First-principles data

C6H18N4O4 (space group P21/c)
functional: r2SCAN+rVV10
hydrostatic pressure coefficient of the energy gap: -12.2 meV/GPa
calculated bandgap volume deformation potential α_V: 0.19 eV
calculated logarithmic volume derivative of the minimum direct bandgap: -0.17 eV
bulk modulus (K): 15.5 GPa

terbium chromate(V) (space group I41/a)
functional: r2SCAN+U
remark: 4f levels left out; 4f moments left out
hydrostatic pressure coefficient of the energy gap: -2.7 meV/GPa
calculated bandgap volume deformation potential α_V: 0.42 eV
calculated logarithmic volume derivative of the minimum direct bandgap: 0.06 eV
d ln μ/d ln V of the magnetic moment μ: 0.31
bulk modulus (K): 159 GPa

ordered ZnSe0.25S0.75 (space group R3m)
functional: r²SCAN
hydrostatic pressure coefficient of the energy gap: 55.4 meV/GPa
calculated bandgap volume deformation potential α_V: -4.14 eV
calculated logarithmic volume derivative of the minimum direct bandgap: -4.14 eV
bulk modulus (K): 74.8 GPa

NASICON-type Na3Sc2(PO4)3 (space group Cc)
functional: r²SCAN
hydrostatic pressure coefficient of the energy gap: 52.4 meV/GPa
calculated bandgap volume deformation potential α_V: -4.51 eV
calculated logarithmic volume derivative of the minimum direct bandgap: -4.73 eV
bulk modulus (K): 86.1 GPa

YPtF7 (space group P21/c)
functional: r²SCAN
hydrostatic pressure coefficient of the energy gap: 30.8 meV/GPa
calculated bandgap volume deformation potential α_V: -1.68 eV
calculated logarithmic volume derivative of the minimum direct bandgap: -1.96 eV
bulk modulus (K): 54.7 GPa

monoclinic gallium sesquiselenide
functional: r²SCAN
hydrostatic pressure coefficient of the energy gap: 48.6 meV/GPa
calculated bandgap volume deformation potential α_V: -1.66 eV
calculated logarithmic volume derivative of the minimum direct bandgap: -1.66 eV
bulk modulus (K): 34.2 GPa
lab value: bulk modulus 51 GPa (powder, high-pressure X-ray diffraction)

CuSbOSe (space group Aem2)
functional: r²SCAN
hydrostatic pressure coefficient of the energy gap: -81.7 meV/GPa
calculated bandgap volume deformation potential α_V: 2.41 eV
calculated logarithmic volume derivative of the minimum direct bandgap: 0.51 eV
bulk modulus (K): 29.5 GPa

ZnVO(SeO3)2 (space group P21/c)
functional: r2SCAN+U
hydrostatic pressure coefficient of the energy gap: -134 meV/GPa
calculated bandgap volume deformation potential α_V: 4.58 eV
calculated logarithmic volume derivative of the minimum direct bandgap: 4.57 eV
d ln μ/d ln V of the magnetic moment μ: 0.27
bulk modulus (K): 34.2 GPa

Zn2FeCr3O8 (space group R-3m)
functional: r2SCAN+U
hydrostatic pressure coefficient of the energy gap: -5.7 meV/GPa
calculated bandgap volume deformation potential α_V: 1.11 eV
calculated logarithmic volume derivative of the minimum direct bandgap: 1.11 eV
d ln μ/d ln V of the magnetic moment μ: 0.18
bulk modulus (K): 195 GPa

Cd5(PO4)3Cl (space group P63/m)
functional: r²SCAN
hydrostatic pressure coefficient of the energy gap: 69.7 meV/GPa
calculated bandgap volume deformation potential α_V: -6.69 eV
calculated logarithmic volume derivative of the minimum direct bandgap: -6.69 eV
bulk modulus (K): 95.9 GPa

Au4SiP8 (space group I41/a)
functional: r²SCAN
hydrostatic pressure coefficient of the energy gap: 53.6 meV/GPa
calculated bandgap volume deformation potential α_V: -4.01 eV
calculated logarithmic volume derivative of the minimum direct bandgap: -4.27 eV
bulk modulus (K): 74.7 GPa

K3CuP2S7 (space group P21/c)
functional: r2SCAN+rVV10
hydrostatic pressure coefficient of the energy gap: -12.4 meV/GPa
calculated bandgap volume deformation potential α_V: 0.27 eV
calculated logarithmic volume derivative of the minimum direct bandgap: 0.47 eV
bulk modulus (K): 21.7 GPa

SrBi2HfO6 (space group R3)
functional: r²SCAN
hydrostatic pressure coefficient of the energy gap: -6.2 meV/GPa
calculated bandgap volume deformation potential α_V: 0.37 eV
calculated logarithmic volume derivative of the minimum direct bandgap: 1.08 eV
bulk modulus (K): 59.6 GPa

double perovskite Gd2MgIrO6
functional: r²SCAN
hydrostatic pressure coefficient of the energy gap: -4.5 meV/GPa
calculated bandgap volume deformation potential α_V: 0.81 eV
calculated logarithmic volume derivative of the minimum direct bandgap: 0.91 eV
d ln μ/d ln V of the magnetic moment μ: 0.04
bulk modulus (K): 179 GPa

Hf2Fe2RhIrAl2 (space group P-4m2)
functional: r²SCAN
hydrostatic pressure coefficient of the energy gap: 2.8 meV/GPa
calculated bandgap volume deformation potential α_V: -0.57 eV
calculated logarithmic volume derivative of the minimum direct bandgap: -0.59 eV
bulk modulus (K): 207 GPa

GdNi2O4 (space group C2/c)
functional: r2SCAN+U
hydrostatic pressure coefficient of the energy gap: -19.2 meV/GPa
calculated bandgap volume deformation potential α_V: 3.02 eV
calculated logarithmic volume derivative of the minimum direct bandgap: 3.00 eV
d ln μ/d ln V of the magnetic moment μ: 0.11
bulk modulus (K): 157 GPa

C9H9N3O2 (space group P-1)
functional: r2SCAN+rVV10
hydrostatic pressure coefficient of the energy gap: -152 meV/GPa
calculated bandgap volume deformation potential α_V: 2.10 eV
calculated logarithmic volume derivative of the minimum direct bandgap: 1.87 eV
bulk modulus (K): 13.8 GPa

C13H8ClCuN5O (space group P21/m)
functional: r2SCAN+rVV10
hydrostatic pressure coefficient of the energy gap: -9.1 meV/GPa
calculated bandgap volume deformation potential α_V: 0.15 eV
calculated logarithmic volume derivative of the minimum direct bandgap: 0.02 eV
bulk modulus (K): 16.9 GPa

dibismuth tritelluride (space group C2/m)
functional: r2SCAN+rVV10
hydrostatic pressure coefficient of the energy gap: -161 meV/GPa
calculated bandgap volume deformation potential α_V: 3.73 eV
calculated logarithmic volume derivative of the minimum direct bandgap: 2.06 eV
bulk modulus (K): 23.1 GPa
lab value: Bi2Te3 (R-3m): pressure slope of the gap -20 meV/GPa, bulk modulus 37.4 GPa (at room temperature)

Ca5In2Sb6 (space group Pbam)
functional: r2SCAN+rVV10
hydrostatic pressure coefficient of the energy gap: -25.7 meV/GPa
calculated bandgap volume deformation potential α_V: 1.06 eV
calculated logarithmic volume derivative of the minimum direct bandgap: 1.07 eV
bulk modulus (K): 41.0 GPa
lab value: bulk modulus 38.2 GPa (speed of sound)

Tl4Ta2S11 (space group P-1)
functional: r2SCAN+rVV10
hydrostatic pressure coefficient of the energy gap: -75.3 meV/GPa
calculated bandgap volume deformation potential α_V: 1.68 eV
calculated logarithmic volume derivative of the minimum direct bandgap: 1.65 eV
bulk modulus (K): 22.3 GPa

calcium difluoride (space group Fm-3m)
functional: r²SCAN
hydrostatic pressure coefficient of the energy gap: 67.1 meV/GPa
calculated bandgap volume deformation potential α_V: -6.01 eV
calculated logarithmic volume derivative of the minimum direct bandgap: -6.19 eV
bulk modulus (K): 89.6 GPa
lab value: bulk modulus 84.5 GPa (fluorite, 298 K, adiabatic, from single-crystal elastic constants, pulse ultrasonic)

C3H10CdNO7P (space group Cc)
functional: r2SCAN+rVV10
hydrostatic pressure coefficient of the energy gap: 71.9 meV/GPa
calculated bandgap volume deformation potential α_V: -2.57 eV
calculated logarithmic volume derivative of the minimum direct bandgap: -2.93 eV
bulk modulus (K): 35.7 GPa

CuMn2O6 (space group P-31m)
functional: r2SCAN+U+rVV10
hydrostatic pressure coefficient of the energy gap: -38.5 meV/GPa
calculated bandgap volume deformation potential α_V: 1.59 eV
calculated logarithmic volume derivative of the minimum direct bandgap: 1.62 eV
d ln μ/d ln V of the magnetic moment μ: 0.12
bulk modulus (K): 41.3 GPa

Ca2AlGeAs (space group P21/m)
functional: r²SCAN
hydrostatic pressure coefficient of the energy gap: -18.8 meV/GPa
calculated bandgap volume deformation potential α_V: 0.96 eV
calculated logarithmic volume derivative of the minimum direct bandgap: 0.96 eV
bulk modulus (K): 51.3 GPa

Ba4OF6 (space group P42/nmc)
functional: r²SCAN
hydrostatic pressure coefficient of the energy gap: 46.5 meV/GPa
calculated bandgap volume deformation potential α_V: -2.64 eV
calculated logarithmic volume derivative of the minimum direct bandgap: -2.63 eV
bulk modulus (K): 56.7 GPa

Ca2ZrVO6 (space group C2/m)
functional: r2SCAN+U
hydrostatic pressure coefficient of the energy gap: -7.4 meV/GPa
calculated bandgap volume deformation potential α_V: 1.30 eV
calculated logarithmic volume derivative of the minimum direct bandgap: 1.08 eV
d ln μ/d ln V of the magnetic moment μ: 0.44
bulk modulus (K): 177 GPa

CoTa2O6 (space group P42/mnm)
functional: r2SCAN+U
hydrostatic pressure coefficient of the energy gap: -8.9 meV/GPa
calculated bandgap volume deformation potential α_V: 1.83 eV
calculated logarithmic volume derivative of the minimum direct bandgap: 1.10 eV
d ln μ/d ln V of the magnetic moment μ: 0.07
bulk modulus (K): 206 GPa

Cu2ZnSiSe2S2 (space group Fmm2)
functional: r²SCAN
hydrostatic pressure coefficient of the energy gap: 57.2 meV/GPa
calculated bandgap volume deformation potential α_V: -4.53 eV
calculated logarithmic volume derivative of the minimum direct bandgap: -4.53 eV
bulk modulus (K): 79.2 GPa

Hg3(SeO4)(TeO3)2 (space group P21)
functional: r2SCAN+rVV10
hydrostatic pressure coefficient of the energy gap: 5.9 meV/GPa
calculated bandgap volume deformation potential α_V: -0.35 eV
calculated logarithmic volume derivative of the minimum direct bandgap: -1.40 eV
bulk modulus (K): 60.2 GPa

Mg2PdO4 (space group Imma)
functional: r²SCAN
hydrostatic pressure coefficient of the energy gap: 2.0 meV/GPa
calculated bandgap volume deformation potential α_V: -0.30 eV
calculated logarithmic volume derivative of the minimum direct bandgap: -1.05 eV
bulk modulus (K): 152 GPa

RbMgBO3 (space group P213)
functional: r²SCAN
hydrostatic pressure coefficient of the energy gap: 85.8 meV/GPa
calculated bandgap volume deformation potential α_V: -5.31 eV
calculated logarithmic volume derivative of the minimum direct bandgap: -5.46 eV
bulk modulus (K): 61.9 GPa